Calculated properties

half-Heusler CuMnSb by r2SCAN -> largest atomic moment 4.20 μB, magnetisation 0.00 T, size of the spin polarisation at Fermi level 0.0 %, lead of parallel spins over the best other order -46 meV per magnetic atom [expt.: ordered moment 3.8 μB (single crystal, for Mn, single-crystal neutron diffraction at low temperature)]
defect chalcopyrite HgAl2Se4 [I-4] by DD-RSH-CAM with spin-orbit coupling -> calculated excess of the least direct gap over the band gap by DD-RSH-CAM 0.00 eV
3-fold coordinated fluorine atom in a 2 nm HfO2 dielectric (1.1 nm SiO2 underlayer, +0.2 V dipole) by HSE06 trap levels in a multiphonon trap-assisted tunnelling and Tsu-Esaki device model -> log10 of the gate leakage in A/cm² -2.48
Cu: the Cu(111) surface with 1 Cl, 2 O and 1 H added, structure b82a5c by PBEsol -> energy from the start 0.44 eV
cubic antiperovskite Ca3SbN by r2SCAN+rVV10 -> density 3.77 g/cm³, cohesive energy 4.18 eV/atom
Ge(110) covered with 2 atomic planes of ZnSe and topped with Pt by LDA -> electron barrier 0.804 eV, log10 of the density of mid-gap states 13.77 per eV and cm², work of separation 0.947 J/m²
BiTlCl6 [C2/m, no. 12] by vdW-DF3-opt2 -> formation energy -0.97 eV/atom
Os3Pa [Pm-3m, no. 221], (221)-oriented surface by PBE -> work function 4.25 eV
VYO4 [I41/amd, no. 141] by r2SCAN+rVV10 -> density 4.28 g/cm³, energy above competing phases -194 meV/atom, cohesive energy 6.78 eV/atom [expt.: density 4.22 g/cm³ (298 K)]
ArHgAs4O6 [P6/mmm, no. 191] by vdW-DF3-opt2 -> magnetic moment 0.00 μB/atom
Ca2NF [I41/amd, no. 141], H in an interstitial position by r2SCAN+rVV10, against HSE06's band edges -> defect's donor level, below the conduction-band bottom 1.17 eV, defect's acceptor level, above the valence-band top 1.69 eV, defect's deepest level, from the nearer band edge 1.17 eV
BeCaO2 [P3121, no. 152], Al at the Be position by the study of a defect in HSE06 (on r2SCAN+rVV10's structures) -> dopant donor level below the conduction-band bottom, by HSE06 1.33 eV, defect's acceptor level by HSE06, above the valence-band top 5.61 eV, defect's deepest level by HSE06, from the nearer band edge 1.33 eV